Computed values

r2SCAN meta-GGA gives the (20-1) surface of CuBSeS (Cc) a surface energy γ of 0.32 J m-2.

r2SCAN meta-GGA predicts that a neutral N vacancy (V_N) in ZrTiN2 (R-3m, rhombohedral) has a change in net magnetic moment per vacancy of 0.00 μB.

HSE06 hybrid DFT gives NaSmCoWO6 (P21) (remark: 4f levels left out) a computed minimum direct band gap of 3.41 eV and a computed Eg (with SOC) of 3.34 eV.

r2SCAN meta-GGA predicts that Sc4S3 (Cmcm) has an enthalpy of formation of -1.72 eV/atom.

r2SCAN meta-GGA predicts that Sc2GeS4 (Pnma, orthorhombic) has an ion-clamped dielectric constant (r²SCAN) of 8.15.

r2SCAN meta-GGA predicts that the (100) face of Ca24Ti3SnO32 (Pm-3m, cubic) has a surface energy γ of 0.75 J m-2.

r2SCAN meta-GGA gives MgSiO3 post-perovskite (Cmcm) a crystal density of 4.10 g/cm3, a formation energy with respect to competing phases of 246 meV/atom and a cohesive energy Ec of 5.80 eV/atom. Experiment gives MgSiO3 (enstatite, orthorhombic, Pbca) a density of 3.2 g/cm³.

r²SCAN+D4 gives Y3N2 (R-3m, rhombohedral) a compression modulus of 102 GPa.

r2SCAN meta-GGA predicts that MgVO3 (P-1, triclinic) has a crystal density of 4.10 g/cm3, a formation energy with respect to competing phases of 24 meV/atom and a cohesive energy Ec of 5.77 eV/atom.

r2SCAN meta-GGA predicts that Sm3Mg7Ga4 (C2/m, monoclinic) (remark: 4f moments left out) has a net spin moment of 0.00 μB/atom.

r2SCAN meta-GGA predicts that the (221) face of HoPd3S4 (Pm-3n, cubic) has a surface energy γ of 0.81 J m-2.

r²SCAN+DMFT at 600 K with a fixed double counting gives HfMnGe (P-62m) (double counting: fixed, kelvin: 600) a proportion of states on the magnetic ions at the poorer edge of the DMFT band gap, defined as 0 if the gap is absent or set by a broad band of 0.00 %.

r²SCAN+rVV10 gives Cu4Zn3Ga2 (R-3m, rhombohedral) a crystal density of 8.11 g/cm3, a formation energy with respect to competing phases of 25 meV/atom, a cohesive energy Ec of 3.17 eV/atom and a Fermi-level density of states of 0.25 per eV per atom.

r²SCAN+rVV10 gives a neutral Te vacancy (V_Te) in Y2AlTe (Cmcm, orthorhombic) a change in net magnetic moment per vacancy of 0.00 μB.

HSE06+D3 gives Rb2GeS3 (C2/m, monoclinic) an enthalpy of formation of -1.12 eV/atom.

r²SCAN+U gives the (001) face of BiNiO(AsO4) (P-1, triclinic) a surface energy γ of 0.70 J m-2.

r2SCAN meta-GGA gives MgHgZn2Se4 (I-42m) a crystal density of 5.54 g/cm3, a formation energy with respect to competing phases of 20 meV/atom and a cohesive energy Ec of 2.74 eV/atom.

vdW-DF3-opt2 predicts that Bi2OSe2 (P4/nmm, tetragonal) has a net spin moment of 0.00 μB/atom.

r2SCAN meta-GGA predicts that the (-115) face of Sr6Nb2O11 (P1, triclinic) has a surface energy γ of 1.04 J m-2.

r²SCAN+rVV10 predicts that KCu2Se2 (I4/mmm, tetragonal) has an enthalpy of formation of -0.64 eV/atom.

r2SCAN meta-GGA predicts that ZnH2C4O4 (C2/c, monoclinic) has an atomic volume of 10.9 Å³/atom. In the lab, it shows a volume of 10.84 Å³/atom (298 K, diffraction).

r²SCANh predicts that Cr7(PO4)6 (P-1) has a computed minimum direct band gap of 1.54 eV, a crystal density of 3.86 g/cm3 and a formation energy with respect to competing phases of 15 meV/atom.

r2SCAN meta-GGA predicts that Ni2PtB (Cmcm, orthorhombic) has a compression modulus of 245 GPa.

BEEF-vdW, on RPBE's structures gives the (100) face of MnFe4Si3 (Amm2, orthorhombic) a ΔE_COOH* (BEEF-vdW) of -1.07 eV, an E_ads(COOH) − E_ads(HCOO) (BEEF-vdW) of 0.97 eV and a ΔE_HCOO* (BEEF-vdW) of -2.04 eV.

r2SCAN meta-GGA gives RuPt15B16 (Cm, monoclinic) a crystal density of 14.36 g/cm3, a formation energy with respect to competing phases of 51 meV/atom, a cohesive energy Ec of 6.13 eV/atom and a Fermi-level density of states of 0.35 per eV per atom.

r2SCAN meta-GGA gives Mg4RhAg3 (P4/mmm, tetragonal) a crystal density of 6.35 g/cm3, a formation energy with respect to competing phases of 1 meV/atom, a cohesive energy Ec of 2.91 eV/atom and a Fermi-level density of states of 0.28 per eV per atom.

r2SCAN meta-GGA predicts that Mg6AuIn3 (P2_1/m, monoclinic) has a compression modulus of 48 GPa.

r2SCAN meta-GGA predicts that SnMoO4 (Cmmm) (remark: the magnetic order is undecided) has a net spin moment of 0.33 μB/atom.

HSE06 hybrid DFT gives CaMg28Cr2SnO32 (Fmm2, orthorhombic) a crystal density of 3.84 g/cm3 and a formation energy with respect to competing phases of 133 meV/atom.

r2SCAN meta-GGA gives Sc2BiP (P6_3/mmc, hexagonal) a net spin moment of 0.00 μB/atom.

r2SCAN meta-GGA predicts that the (103) face of La3InTe2 (Immm, orthorhombic) has a work function Φ of 3.22 eV.

r2SCAN meta-GGA predicts that MgIn2GeN4 (Pc, monoclinic) has an enthalpy of formation of -0.40 eV/atom.